DFT results

AlY<sub>2</sub>ScO<sub>6</sub> (No. 146); r²SCAN; calculated direct band gap: 5.212 eV
Hf<sub>4</sub>Sr<sub>2</sub>PbBaO<sub>12</sub> (No. 139), (001) plane strained biaxially by -0.5%; GGA-PBE; calculated direct band gap: 3.754 eV
alpha-BiI (No. 12); LDA; calculated direct band gap: 0.462 eV; vs experiment: band gap = 0.17 eV (roughly, a direct gap, at 80 K, by angle-resolved photoemission, on a single crystal)
MoSeTe (P-3m1), +1% biaxial strain in the (0001) plane; LDA; calculated direct band gap: 1.111 eV
ordered In<sub>0.5</sub>Ga<sub>0.5</sub>Se<sub>0.5</sub>Te<sub>0.5</sub>, nanosheet, biaxial strain ε<sub>∥</sub> = -1.2%; PBE0@PBE; calculated direct band gap: 1.750 eV
ZnSe (No. 129), (001) plane strained biaxially by +1.5%; HSE06+D3(BJ); calculated direct band gap: 2.373 eV; vs experiment: unstrained ZnSe (F-43m): band gap = 2.58 eV (298 K, direct)
ordered CuCl<sub>0.5</sub>I<sub>0.5</sub> (No. 26); GGA-PBE; calculated direct band gap: 0.787 eV
ordered Sn<sub>0.5</sub>Ge<sub>0.5</sub>S<sub>1.5</sub>Se<sub>0.5</sub> (No. 46), (001) plane strained biaxially by +3%; PBE0; calculated direct band gap: 1.601 eV